Simulation summary

Crystal; Symmetry; Case; lab value; Theory; Result
Li2SeO3; C2/m; -; -; HSE06; computed smallest direct gap 5.79 eV
Zr2Bi2H; P-4m2; -; -; r2SCAN+rVV10; mean atomic volume 21.3 Å³ per atom
GaAs, doped with 10^18.07 cm⁻³ Mg, grown at 1000 °C with anion share 0.4 and 10^−4 bar of hydrogen, annealed at 600 °C; -; -; -; r2SCAN; "log10 of the hole concentration in cm⁻³ 18.03; decimal logarithm of the compensation charge density in cm⁻³ 12.66; dopant supersaturation -0.750 eV"
Fe5S12; C2/m; -; -; r2SCAN+rVV10; mean atomic volume 14.1 Å³ per atom
monoclinic ZrSeS; P2/m; -; -; r2SCAN+rVV10; "ρ 3.47 g/cc; ΔE vs. competing phases 69 meV/atom; cohesive energy per atom 5.53 eV per atom"
Ba2Th5Si12; P6/mmm; -; -; r2SCAN+rVV10; "ρ 6.70 g/cc; ΔE vs. competing phases 46 meV/atom; cohesive energy per atom 5.55 eV per atom; DOS at EF 0.51 per eV per atom"
monoclinic lanthanum tantalate (LaTaO4); C2/c; -; -; r2SCAN; computed Eg 4.60 eV
Na2ZrO3; C2/m; -; -; r2SCAN; net magnetic moment μ 0.00 μB per atom
LuAsSe; P4/nmm; (001) surface; -; r2SCAN+rVV10; work function φ 5.92 eV
tetragonal PaNaF6; P4_2/m; -; -; r2SCAN; "ρ 5.43 g/cc; ΔE vs. competing phases -37 meV/atom; cohesive energy per atom 5.44 eV per atom"
trigonal magnesium bromide chloride (MgBrCl); P-3m1; -; -; DD-RSH-CAM with spin-orbit coupling; computed Eg 7.49 eV
tetragonal Bi2IrHf4Li (110) surface; I4/mcm; -; -; r2SCAN; surface energy 0.61 J/m2
tetragonal ZnCdHg2S4; I-4; -; -; r2SCAN+rVV10; formation enthalpy -0.53 eV per atom
orthorhombic Sr2SiSe4; Pnma; -; -; r2SCAN+rVV10; formation enthalpy -1.58 eV per atom
orthorhombic AlRe2Si3; Amm2; interstitial hydrogen atom; -; r2SCAN; "binding energy Eb of one inserted H atom -1.88 eV; effective volume of one added hydrogen atom 5.3 Å^3; net cell magnetic moment change ΔM for one added H atom 0.00 μB"
orthorhombic potassium calcium fluoride (KCaF3); Pnma; -; -; r2SCAN; mean atomic volume 16.5 Å³ per atom
rhombohedral magnesium selenite (MgSeO3); R-3; (0001) surface plane; -; r2SCAN+rVV10; "ionization potential (semilocal DFT) 5.82 eV; semilocal EA 1.26 eV"
orthorhombic silver thioarsenate (Ag3AsS4); Pmn2_1; -; -; r2SCAN; formation enthalpy -0.15 eV per atom
B2 MgLi; -; face: (1 0 0); -; r2SCAN; "average surface energy γ_avg of the Wulff particle 0.72 J/m2; percentage of total facet area from the dominant form in the equilibrium morphology 49 %; flatness of the minimum-surface-energy crystal shape 1; elongation of the Wulff shape 1; sphericity (Wulff construction) 0.96; formation energy ΔEf for a 5 nm crystallite 0.060 eV per atom"
silicon with an initial As concentration of 5×10²⁰ cm⁻³ in the top 40 nm and 1×10¹⁸ cm⁻³ background B, after 0.0013 s of diffusion at 1250 °C and 5 times the interstitial level; -; -; -; r2SCAN solubility by mass action in a pair-diffusion simulation; active dopant conc. (surface) 24.0 10¹⁹ cm⁻³
ilmenite magnesium metatitanate; -; -; -; r2SCAN; "average surface energy γ_avg of the Wulff particle 1.28 J/m2; percentage of total facet area from the dominant form in the equilibrium morphology 40 %; flatness of the minimum-surface-energy crystal shape 1.28; elongation of the Wulff shape 1; sphericity (Wulff construction) 0.94; formation energy ΔEf for a 5 nm crystallite -3.136 eV per atom"
TaV2SbO10; P21/c; -; -; r2SCAN+rVV10; net magnetic moment μ 0.00 μB per atom
monoclinic SbTe3; C2; -; -; r2SCAN+rVV10; net magnetic moment μ 0.00 μB per atom
rocksalt silver monoxide; -; -; AgO (P21/c): band gap = 1.1 eV (upper end of a quoted experimental range); r2SCAN; computed Eg 0.00 eV